| crystal | symmetry | method | result | expt. |
|---|---|---|---|---|
| RbAuI2 | R-3m | r2SCAN+rVV10 | Rb 4p PDOS per atom integrated over occupied states 6.0; occupied Rb 4p band center relative to the valence band maximum -10.02 eV; Au 5d PDOS per atom integrated over occupied states 9.8; occupied Au 5d band center relative to the valence band maximum -1.78 eV; I 5p PDOS per atom integrated over occupied states 5.5; occupied I 5p band center relative to the valence band maximum -1.36 eV | - |
| GeSi | P-6m2 | r2SCAN shifted to the HSE06 gap | RI (long-wavelength limit) 3.48; ε∞ 12.1; refractive index n (λ = 589 nm) 4.06; long-wavelength refractive-index anisotropy 0.148; Δn at 589 nm 0.291; photon energy at which the direct absorption coefficient reaches 1 μm⁻¹ 2.30 eV | - |
| LaRh2Cu2B | Cmm2 | DFT (r2SCAN) | zz component of the B electric-field-gradient tensor in its principal axis system -0.65 ×10²¹ V/m²; (Vxx − Vyy)/Vzz at the B site 0.33; unsigned quadrupole coupling constant (QCC) of B 0.636 MHz; highest nuclear quadrupole resonance frequency of boron 0.324 MHz | - |
| AgAsS2 | C2/c | DFT (r2SCAN) | energy above hull (E_hull) 0.0 meV per atom; cohesion energy 3.09 eV/atom; crystal density 4.50 g/cm^3 | AgAsS2 (smithite, C2/c): density 4.93 g/cm³ (calculated from X-ray cell) |
| HfCo6P4 | P-6m2 | DFT (r2SCAN) | magnetisation μ0M 0.36 T; P(EF) 41 % | - |
| BaCuSn3 | I4mm | DFT (r2SCAN) | unsigned quadrupole coupling constant (QCC) of Cu 3.93 MHz; highest nuclear quadrupole resonance frequency of copper 1.96 MHz | - |
| orthorhombic CaBi4Ti4O15 | - | DFT (r2SCAN) | ⟨V_Bader⟩(Ca) 11.2 Å^3; ⟨V_Bader⟩(Bi) 17.8 Å^3; ⟨V_Bader⟩(Ti) 7.0 Å^3; ⟨V_Bader⟩(O) 12.8 Å^3 | - |
| La3AgZn2 | P4/mmm | DFT (r2SCAN) | wavelength of the reflectance dip 570 nm; minimum reflectance of the dip 57 % | - |
| BP | R-3m | DFT (r2SCAN) | calculated direct gap Eg^dir 2.75 eV | BP (F-43m): smallest direct gap 4.25 eV (film, photo- and electroreflectance) |
| Ti4Mn2In5 | P2/m | DFT (r2SCAN) | 3d-projected local density of states at the Fermi level per eV per titanium atom 0.85; 3d-projected local density of states at the Fermi level per eV per manganese atom 0.51; 5s-projected local density of states at the Fermi level per eV per indium atom 0.031; 5p-projected local density of states at the Fermi level per eV per indium atom 0.18 | - |
| Rb3Bi5Cu2S10 | Pnnm | r2SCAN+rVV10 | heat of formation -0.71 eV/atom | - |
| LaMg3As3 | R-3 | r2SCAN+rVV10 | occupied As 4p band center relative to the valence band maximum -1.80 eV | - |
| Li5RuO6 | C2/m | DFT (r2SCAN) | N(EF) 0.31 per eV per atom | - |
| Cd2SeS | P-4m2 | r2SCAN+rVV10 | Bader partial charge averaged over Cd sites 0.87 e; Bader partial charge averaged over Se sites -0.82 e; Bader partial charge averaged over S sites -0.93 e | - |
| C14H17N5O | P-1 | r2SCAN+rVV10 | N 2p PDOS per atom integrated over occupied states 3.1; occupied N 2p band center relative to the valence band maximum -4.08 eV | - |
| Zr5ZnSi3 | P6_3/mcm | DFT (r2SCAN) | mean atomic volume 18.4 Å³/atom | - |
| Sr2AgGa4Ge3 | P-4m2 | DFT (r2SCAN) | Ag 4d PDOS per atom integrated over occupied states 9.8; Ag 4d-band center vs. EF (occupied states) -5.35 eV; Ga 4s PDOS per atom integrated over occupied states 1.3; Ga 4s-band center vs. EF (occupied states) -6.47 eV; Ga 4p PDOS per atom integrated over occupied states 2.2; Ga 4p-band center vs. EF (occupied states) -3.76 eV | - |
| hP6-WB2 | - | DFT (r2SCAN) | calculated Eg (with SOC) 0.00 eV | - |
| La4CeN5 | I4 | DFT (r2SCAN) | mean atomic volume 18.0 Å³/atom | - |
| LiTbP4O12 | C2/c | DFT (r2SCAN) | Tb 5d PDOS per atom integrated over occupied states 1.1; occupied Tb 5d band center relative to the valence band maximum -3.24 eV; P 3p PDOS per atom integrated over occupied states 1.1; occupied P 3p band center relative to the valence band maximum -5.41 eV; O 2p PDOS per atom integrated over occupied states 5.0; occupied O 2p band center relative to the valence band maximum -2.55 eV | - |
| La2Pd4Al3Sn | P-4m2 | DFT (r2SCAN) | La 5d PDOS per atom integrated over occupied states 2.0; La 5d-band center vs. EF (occupied states) -2.39 eV; La 4f PDOS per atom integrated over occupied states 0.2; La 4f-band center vs. EF (occupied states) -1.91 eV; Pd 4d PDOS per atom integrated over occupied states 9.3; Pd 4d-band center vs. EF (occupied states) -3.60 eV | - |
| Hf4ZnC2S | P-6m2 | DFT (r2SCAN) | absorption cross section per unit volume of a small sphere in water from 400 to 700 nm 18 μm²/μm³; absorption cross section per unit volume of a small sphere in water from 700 to 1350 nm 6.0 μm²/μm³ | - |
| MgAu5 | C2/m | DFT (r2SCAN) | unscreened Drude plasma frequency ħω_p 7.45 eV; unscreened plasma energy (minimum over polarisation directions) 7.05 eV; localized surface plasmon resonance quality factor −ε1/ε2 at 633 nm 2.1; percentage of solar radiation absorbed by an opaque slab 22 %; luminous transmittance T_lum for a 10 nm thin film 48 %; width of the energy range where the principal components of Re ε differ in sign 0.00 eV | - |
| Ca8BiAs5 | I-4 | r2SCAN+rVV10 | heat of formation -1.28 eV/atom | - |